PET-OMAD-S (machine-learned potential) gives the ruthenium oxide RuO₂ (space group Pa-3, cubic) (remark: without LO-TO splitting) a top zone-centre optical mode of 618 cm-1. Experiment gives RuO2 (rutile, P42/mnm) a highest zone-centre phonon of 716 cm⁻¹ (single crystal, B2g, highest of Raman-active modes only, Raman scattering).
r2SCAN meta-GGA gives Cd₆S₅Se (space group P31m, trigonal) (remark: without LO-TO splitting) a top zone-centre optical mode of 289 cm-1.
HSE12s predicts that SrCO₃ (space group R3m, rhombohedral) (+2% uniaxial strain along [1-100], other dimensions held) (remark: without LO-TO splitting) has a top zone-centre optical mode of 1522 cm-1. As measured, unstrained SrCO3 (Pnma) has a highest zone-centre phonon of 1546 cm⁻¹ (298 K, Raman spectroscopy).
r2SCAN meta-GGA gives CdMg₃STe₃ (space group R3m, rhombohedral) (remark: without LO-TO splitting) a top zone-centre optical mode of 296 cm-1.